First-principles data

Q: What does rVV10+SOC give for trigonal HMgPRa in P3m1 ((0001) plane strained biaxially by -1%)?
A: The lowest zone-center optical phonon frequency (negative if imaginary) is 117.5 cm⁻¹.

Q: What does r2SCAN give for cubic AlHfIrMg in F-43m?
A: The conduction-band effective mass is 1.25 m0.

Task: estimate the r2SCAN+rVV10 result for trigonal Cd2Mg2SeTe3 in P3m1.
Answer: atomic volume 32 Å3/atom

Q: What does HSE06 give for monoclinic BiO2 in C2/c?
A: The calculated band gap is 2.3 eV.
When BiO2 (C2/c) is measured, the band gap is 2.0 eV (powder).